Calculated properties

compound  symmetry  case  lab value  functional  result
Ga2Ge7  P-3m1  -  -  r2SCAN meta-GGA  crystallographic density Dx 5.39 g/cm3; signed distance to the hull of all other phases (positive above) 19 meV atom⁻¹; energy of cohesion 3.63 eV/atom; DOS at EF 0.08 per eV per atom
Pd6Sn2Ge  Pnma  -  -  r2SCAN meta-GGA  total magnetic moment per atom 0.00 Bohr magnetons per atom
Ba4O12Ta3Ti  P4/mmm  plane: (0 0 1), along: 1 0 0  -  DFT (PBEsol)  ideal shear stress τ_max 28.8 GPa; shear strain γ at the maximum of the stress–strain curve 30 %
kusachiite (copper bismuthate)  -  -  -  r²SCAN+U  formation energy per atom -1.24 eV/atom
Cu2N4SiSn3  R-3m  -  -  r²SCAN+rVV10  total magnetic moment per atom 0.00 Bohr magnetons per atom
rock-salt TiN  Fm-3m  -  bulk modulus = 318 GPa (rock-salt)  r2SCAN meta-GGA  bulk modulus B0 298 GPa
AlPO4 (aluminum orthophosphate)  Pnma  -  AlPO4 (phase not stated): density = 2.57 g/cm³ (single crystal)  r2SCAN meta-GGA  crystallographic density Dx 3.41 g/cm3; signed distance to the hull of all other phases (positive above) 61 meV atom⁻¹; energy of cohesion 5.86 eV/atom
InN4Sc3  P4/nmm  -  -  r2SCAN meta-GGA  total magnetic moment per atom 0.00 Bohr magnetons per atom
CaPb2  R-3m  -  -  r²SCAN+rVV10  crystallographic density Dx 7.57 g/cm3; signed distance to the hull of all other phases (positive above) 73 meV atom⁻¹; energy of cohesion 3.22 eV/atom; DOS at EF 0.16 per eV per atom
Hf2Ru3V(10-10) surface  P-3m1  -  -  r2SCAN meta-GGA  surface energy γ 2.62 J/m2
Ge2VZr  Cmmm  -  -  r2SCAN meta-GGA  total magnetic moment per atom 0.00 Bohr magnetons per atom
BeMgMo2N4  R3m  -  -  r2SCAN meta-GGA  shear modulus 165 GPa; Young's modulus (Y) 410 GPa
BeFe6Ga  P4/mmm  -  -  DFT (PBEsol)  total magnetic moment per atom 1.47 Bohr magnetons per atom
B4Fe3MnPt(110) surface  P42mc  -  -  r2SCAN meta-GGA  work function φ 4.97 eV
GaMo3O6  C2/m  -  -  r2SCAN meta-GGA  V/N 11.8 A^3/atom
Fe7IrO12  R3  -  -  r²SCAN+U  formation energy per atom -1.56 eV/atom
Cl4OV2  P42/mmc  -  -  r²SCAN+U+rVV10  total magnetic moment per atom 0.00 Bohr magnetons per atom
ClO3ScSr2  P-421m  -  -  r²SCAN+rVV10  V/N 16.6 A^3/atom
GaO8SbTi2  P21/c  -  -  r²SCANh  theoretical smallest direct band-gap energy Eg,dir 3.61 eV; theoretical band gap with SOC 3.61 eV; crystallographic density Dx 5.43 g/cm3; signed distance to the hull of all other phases (positive above) 32 meV atom⁻¹
AlFe3Ti2  R-3m  -  -  DFT (PBEsol)  theoretical band-gap energy 0.00 eV
Pt5Se4  P21/c  -  volume = 18.35 Å³/atom (diffraction), formation enthalpy = -58 kcal/mol (298 K)  the learned potential PET-MAD, at its own relaxed structure and not DFT's  volume V after geometry optimisation with a machine-learned force field 18.84 A^3/atom; ML-potential energy of formation for structures optimised with the same potential -0.373 eV/atom; machine-learned force field energy above the hull of competing phases at MLFF-optimised geometries -43 meV atom⁻¹
Mn6InSb  P-6m2  (0001) surface  -  r2SCAN meta-GGA  surface energy γ 0.98 J/m2
GeTe4Y2  Cm  -  -  r²SCAN+rVV10  theoretical band-gap energy 0.74 eV
MnMo3  Pm-3n  -  -  r2SCAN meta-GGA  crystallographic density Dx 9.48 g/cm3; signed distance to the hull of all other phases (positive above) 64 meV atom⁻¹; energy of cohesion 4.97 eV/atom; DOS at EF 0.80 per eV per atom